| Formula | Symmetry | Theory | Result | observed |
|---|---|---|---|---|
| manganese(II) iodide | P-3m1 | r²SCANh | lattice constant a 4.162 Å; unit cell dimension c 7.135 Å | a = 4.146 Å (hexagonal) |
| antifluorite Li2Se | Fm-3m | rev-vdW-DF2 | lattice constant a 5.982 Å | a = 6.01 Å (cF12) |
| C15 ZrZn₂ | - | HSE06+D3 | lattice constant a 7.263 Å | a = 7.396 Å (C15 Cu2Mg type) |
| calcium iodide | P-3m1 | rVV10 | lattice constant a 4.487 Å; unit cell dimension c 6.920 Å | a = 4.48 Å (CdI2 type) |
| KGaSnSe₄ | I222 | vdW-DF-cx | lattice constant a 6.442 Å; unit cell dimension b 8.110 Å; unit cell dimension c 8.115 Å | - |
| zinc chromite | Fd-3m | vdW-DF-cx | lattice constant a 8.293 Å | a = 8.33 Å (295 K, powder X-ray diffraction) |
| MgAl2O4 spinel | Fd-3m | vdW-DF2 | lattice constant a 8.240 Å | a = 8.1 Å (spinel) |
| orthorhombic calcium stannate | - | SCAN | lattice constant a 5.675 Å; unit cell dimension b 7.887 Å; unit cell dimension c 5.502 Å | a = 3.93 Å (E2_1 (perovskite type), on the paper's own axes) |
| cubic barium zirconate | Pm-3m | r²SCAN | lattice constant a 4.206 Å | a = 4.192 Å (cubic perovskite) |
| CaWO4 | I41/a | vdW-DF2 | lattice constant a 5.353 Å; unit cell dimension c 11.669 Å | a = 5.24, c = 11.35 Å (scheelite, powder, XRD) |
| bismuth tellurochloride | P6₃mc | r²SCAN-L | lattice constant a 4.290 Å; unit cell dimension c 13.028 Å | a = 4.241 Å |
| α-calcium | - | LAK | lattice constant a 5.564 Å | a = 5.57 Å (fcc, 298 K) |